Computed values

With DFT (PBE), we obtain for Ge-site Ga (GaGe) in GeHfO4 in P63mc (on 1 of 6 sublattice sites) a unit cell dimension a of 6.046 Å, a unit-cell parameter c of 9.857 Å, a doped-site bond distance d_avg, averaged over the 4 nearest neighbours of 1.836 Å and a change in cell volume per atom of 1.278 %. With DFT (PBE), we obtain for ScIn3Al2N6 in P3m1 a unit cell dimension a of 3.412 Å and a unit-cell parameter c of 16.58 Å. Calculations on vanadium-site Mn (Mn_V) in VTiSi2 in Cmmm (on 1 of 8 sublattice sites) with r2SCAN meta-GGA yield a unit cell dimension a of 3.489 Å, a b of 4.197 Å, a unit-cell parameter c of 7.412 Å, a doped-site bond distance d_avg, averaged over the 12 nearest neighbours of 2.652 Å and a change in cell volume per atom of -0.223 %. Calculations on I-site Te (TeI) (3-fold site) in Cr5P4I4 in P3m1 (on 1 of 8 sublattice sites) with DFT (PBEsol) yield a unit cell dimension a of 7.238 Å, a unit-cell parameter c of 5.880 Å, a doped-site bond distance d_avg, averaged over the 3 nearest neighbours of 2.676 Å and a change in cell volume per atom of -1.037 %. Calculations on NiAl4 in I4/m with DFT (PBE) yield a unit cell dimension a of 6.158 Å, a unit-cell parameter c of 3.871 Å, a mass density of 3.770 g cm⁻³, an average nearest-neighbor distance ⟨d_NN⟩ of 2.694 Å and a minimum nearest-neighbour distance of 2.684 Å. With r2SCAN meta-GGA, we obtain for SnSiO4 in C2221 a unit cell dimension a of 7.208 Å, a b of 7.227 Å and a unit-cell parameter c of 7.423 Å. Measurements on In2Si2O7 (C2/m) find a = 6.626, b = 8.604, c = 4.707 Å (single crystal, 300 K, single-crystal X-ray diffraction, on the paper's own axes) and a density of 5112 kg/m³. With DFT (PBE), we obtain for In2Si2O7 in C2/m a unit cell dimension a of 6.720 Å, a b of 8.753 Å, a unit-cell parameter c of 4.765 Å, a mass density of 4.835 g cm⁻³, an average nearest-neighbor distance ⟨d_NN⟩ of 1.733 Å and a conventional unit-cell parameter β of 102.9 degrees. Calculations on Mo4S6TeSe in Cm with r2SCAN+D3(BJ) yield a unit cell dimension a of 25.97 Å, a b of 3.227 Å and a unit-cell parameter c of 5.582 Å.